{"formula": "Nd8Co4O17", "sg": "C2", "xc": "PBE+U", "lattice constant a [Å]": 11.15, "lattice constant b [Å]": 10.72, "lattice constant c [Å]": 6.885, "β of the conventional cell [°]": 114.4}
{"formula": "gallium indium oxide GaInO3", "sg": "P6_3/mmc", "case": "lattice fixed to that of ScInO3", "xc": "MACE-MPA-0 (machine-learned potential)", "lowest optical phonon at the zone centre (negative if imaginary) [cm⁻¹]": 74.07}
{"formula": "B-type Sc2O3", "sg": "C2/m", "case": "+4.5% uniaxial strain along [001], other dimensions held", "expt.": "unstrained Sc2O3 (Ia-3): band gap 5.9 eV (single crystal)", "xc": "DFT (PBEsol)", "computed smallest direct gap [eV]": 3.636}
{"formula": "SiC", "sg": "P-6m2", "expt.": "SiC (zinc-blende (B3, 3C), F-43m): bulk modulus 221 GPa (powder, 300 K, in situ synchrotron XRD)", "xc": "DFT (LDA)", "bulk modulus [GPa]": 207}
{"formula": "tin magnesium oxide SnMgO2", "sg": "P4mm", "xc": "mBJ", "hole mass (harmonic mean over directions) [m_e]": 1.931}
{"formula": "intermetallic Ti2Ta2NbCo5", "sg": "P4/mmm", "case": "+1.5% (110) biaxial strain", "xc": "DFT (PBEsol)", "volume [Å³/atom]": 13.3}
{"formula": "aluminum oxide Al2O3", "sg": "Pna2_1", "case": "+2% (001) biaxial strain, out-of-plane dimension fixed", "xc": "DFT (r2SCAN)", "mean electron mass [m_e]": 0.37}
{"formula": "intermetallic Co5Pt2Cu", "sg": "P3m1", "case": "+1% (0001) biaxial strain", "xc": "DFT (LDA)", "computed band gap [eV]": 0.00}